When fcc Cu is calculated with DFT-LDA, the density of states within about 0.2 eV of the Fermi level is 0.305 states/eV per atom and the mean Fermi velocity is 10.86 10⁵ m/s.
When ordered NbW₀.₅Mo₀.₅Se₄ (Pmm2) (under uniaxial strain of -1.5% in the [001] direction) is calculated with GGA-PBE (remark: doubtful: the average over energy may be far from the value at the Fermi level itself, and can even change the other way), the density of states within about 0.4 eV of the Fermi level is 0.468 states/eV per atom.
We ran r²SCAN on LiIn₃ (Pm-3m) and found that its longitudinal speed of sound in a polycrystal is 2.991 km/s, its transverse speed of sound in a polycrystal is 1.409 km/s and its elastic Debye temperature is 166.1 K.
When β-NiMn (in the NiTi lattice) is calculated with LDA+SOC, the density of states within about 0.2 eV of the Fermi level is 0.780 states/eV per atom, the mean Fermi velocity is 2.963 10⁵ m/s and the largest spin moment on one atom is 3.460 μB.
When Ba₃VO₅ (I4/mcm) is calculated with PBE+U, the formation energy is -2.93 eV per atom.
We ran rVV10 on ZrPtSe₂Te₂ (P2/m) and found that its density of states within about 0.2 eV of the Fermi level is 0.322 states/eV per atom.
When CaMgMnO₄ (Fmm2) is calculated with GGA-PBEsol (remark: doubtful), the hole mass (harmonic mean over directions) is 1.869 m_e.
When a 2D sheet of CoSe is calculated with DFT-LDA, the magnetic moment is 0.16 μB per atom.
When SnTe (P6₃/mmc) (NiAs-type before relaxation) is calculated with HSE, the computed band gap is 0.00 eV. In experiments on SnTe (rock salt), the band gap is 0.18 eV (300 K, direct).
When β-Zr (at 0.5 GPa) is calculated with r²SCAN, the volume is 22.8 Å³ per atom. Measurements on Zr (Im-3m) at ambient pressure find a volume of 23.72 Å³/atom (diffraction).
We ran GGA-PBEsol on Ag₆Cu₆Sn₃Sb (Pmm2) (under biaxial strain of -4.5% in the (001) plane) and found that its mean in-plane stress, positive in tension is -5.101 GPa.
When NaLaZr₂O₆ (I-42m) is calculated with GGA-PBEsol (remark: doubtful: it includes the strain energy of another functional's geometry), the energy relative to the Imm2 structure is 14.44 meV/atom.
When YbMg₂SbBi (P3m1) (-2.25% axial strain along [0001] at fixed cross-section) is calculated with WC, the computed band gap is 0.00 eV.
When ordered Cd₀.₅Zn₀.₅S (R3m) (under biaxial strain of -2% in the (0001) plane) is calculated with GGA-PBE, the energy relative to the unstrained cell is 6.755 meV/atom and the mean in-plane stress, positive in tension is -2.277 GPa.
When GaAlAs2 (F-43m) is calculated with GGA-PBEsol, the volume is 23.0 Å³ per atom.
We ran rev-vdW-DF2 on ZrWO₅ (Pm) (under biaxial strain of +2% in the (001) plane) and found that its hole mass (harmonic mean over directions) is 1.965 m_e, its energy relative to the unstrained cell is 9.819 meV/atom and its mean in-plane stress, positive in tension is 5.518 GPa.
When WPtPd2Si4 (Pm) is calculated with PET-OMat-S (machine-learned potential), the shear modulus (Hill average) is 59.35 GPa, the Young's modulus (Hill average) is 158.3 GPa, the Poisson's ratio (Hill average) is 0.334, the longitudinal speed of sound in a polycrystal is 4.962 km/s, the transverse speed of sound in a polycrystal is 2.479 km/s and the elastic Debye temperature is 334.8 K.
When GaAl₂P₃ (P3m1) is calculated with DFT-LDA, the volume is 20.2 Å³ per atom.
When Hf3ZrO8 (Pmm2) is calculated with PBE0@PBE, the computed smallest direct gap is 7.236 eV.
When Rb₃MgFe₂F₉ (P6₃/mmc) is calculated with PBE+U, the formation energy is -3.03 eV per atom.
We ran PBE+D3(BJ) on defect chalcopyrite HgGa₂S₄ (remark: doubtful: it includes the strain energy of another functional's geometry) and found that its formation energy is -0.62 eV per atom.
When Pb5C4Ge (R3m) is calculated with MACE-MPA-0 (machine-learned potential), the volume is 21.0 Å³ per atom.
We ran GGA-PBEsol on NiSi (Fm-3m) and found that its density of states within about 0.2 eV of the Fermi level is 0.568 states/eV per atom, its mean Fermi velocity is 8.158 10⁵ m/s and its energy relative to the P213 structure is 469.1 meV/atom.
We ran PBE+D3(BJ) on VS₂ (P-3m1) (in the HfS₂ lattice) and found that its mean distance to the nearest neighbour is 2.445 Å and its mean distance from the V site to its 6 nearest neighbours is 2.445 Å.